Calculated properties

crystal	space group	system	experimental value	theory	remark	result
ZnGaAl	F-43m	-	-	PBEsol	-	bulk resistivity at room temperature 9.9 uOhm cm
rhombohedral Al6GaN3As4	R3m	-	-	SevenNet-l3i5 (machine-learned potential)	-	E_f -0.44 eV per atom
tetragonal RhPd5	P4/mmm	-	-	PBEsol	-	mean atomic volume 14.4 Å³/atom
Ge4PbC3	P3m1	-	-	MACE-MPA-0 (machine-learned potential)	-	E_f 0.76 eV per atom
rhombohedral Cu5Ge	R32	+1.6% (0001) biaxial strain	-	LDA	-	density of states within about 0.2 eV of the Fermi energy 0.289 states/eV per atom; strain energy per atom 5.376 meV/atom; average in-plane stress (σ_xx + σ_yy)/2 (tensile > 0) 4.200 GPa
TaTiSi	Fmmm	on the lattice of HfTiSi	-	r²SCAN	-	average distance from each atom to its closest neighbor 2.645 Å; average of the 15 shortest interatomic distances from the Ta site 3.081 Å
tetragonal CaRuO4	I41/a	-0.5% (001) biaxial strain	-	PBEsol+SOC	-	magnetic moment 0.00 μB per atom
rhombohedral CsKPdH2	R3m	-	-	PET-OMat-S (machine-learned potential)	-	elastic stiffness c44 4.73 GPa; Poisson's ratio (Voigt–Reuss–Hill average) 0.340; aggregate compressional wave velocity V_P 2.327 km/s; transverse acoustic velocity v_T in polycrystalline form 1.146 km/s; θ_D from the mean sound velocity 123.1 K
Zn4HgTe5	R3m	-	-	BEEF-vdW	doubtful: the gap is so narrow that the bands may be inverted	hole effective mass (harmonic mean over directions) 0.107 m_0
orthorhombic Mg3Hf2ZrPd6	Immm	-	-	HSE06	-	density of states within about 0.4 eV of the Fermi energy 0.488 states/eV per atom
tetragonal Ca2BeN2	I4/mmm	-	-	PBEsol	-	highest Gamma-point phonon wavenumber of the calculated cell 1208 cm^-1
trigonal NbTa2W3	P-3m1	-	-	PBEsol	-	bulk resistivity at room temperature 6.6 uOhm cm
cubic Li3VTe4	P-43m	-	-	rev-vdW-DF2	-	effective mass of electrons 1.55 m_0
orthorhombic HfSi2GeSe8	Cmm2	-	-	r²SCAN	without LO-TO splitting	highest phonon wavenumber at q = 0 (without LO–TO splitting) 315 cm^-1
CaMgS2	P4/mmm	+3.6% biaxial strain in the (001) plane	-	r²SCAN	-	calculated min. direct gap 2.702 eV
trigonal Ca3Se2Te	P-3m1	-	-	SOGGA	without LO-TO splitting	highest phonon wavenumber at q = 0 (without LO–TO splitting) 246 cm^-1
orthorhombic GaAl3	Cmmm	-	-	PBEsol+D3(BJ)	-	mean atomic volume 15.7 Å³/atom
tetragonal Ga2Se2Te	I41md	under uniaxial strain of -2% in the [001] direction	-	PBEsol	without LO-TO splitting	highest phonon wavenumber at q = 0 (without LO–TO splitting) 284 cm^-1
monoclinic CrCuTe4	P2/m	-	-	PET-OMat-S (machine-learned potential)	-	lowest zone-centre optic mode frequency (negative when imaginary) 47.52 cm^-1
cubic RuPdGa2	Fm-3m	-	-	HISS	-	calculated band-gap energy 0.00 eV
Ge6SSe4Te	P3m1	-	-	MVS	doubtful: the gap is so narrow that the bands may be inverted	hole effective mass (harmonic mean over directions) 0.194 m_0
Cs2AlH5	P4/mmm	-	-	WC	-	calculated band-gap energy 2.29 eV
gamma-silicon nitride	-	+1% (111) biaxial strain	unstrained Si3N4 (P63/m): highest zone-centre phonon 1047 cm⁻¹ (Raman)	PBEsol	without LO-TO splitting	highest phonon wavenumber at q = 0 (without LO–TO splitting) 931 cm^-1
trigonal Nb2SbAu9	P-3m1	-	-	MACE-MPA-0 (machine-learned potential)	doubtful: it relaxed to a cell whose proportions differ from the given one's by over 8%; without LO-TO splitting	highest phonon wavenumber at q = 0 (without LO–TO splitting) 138 cm^-1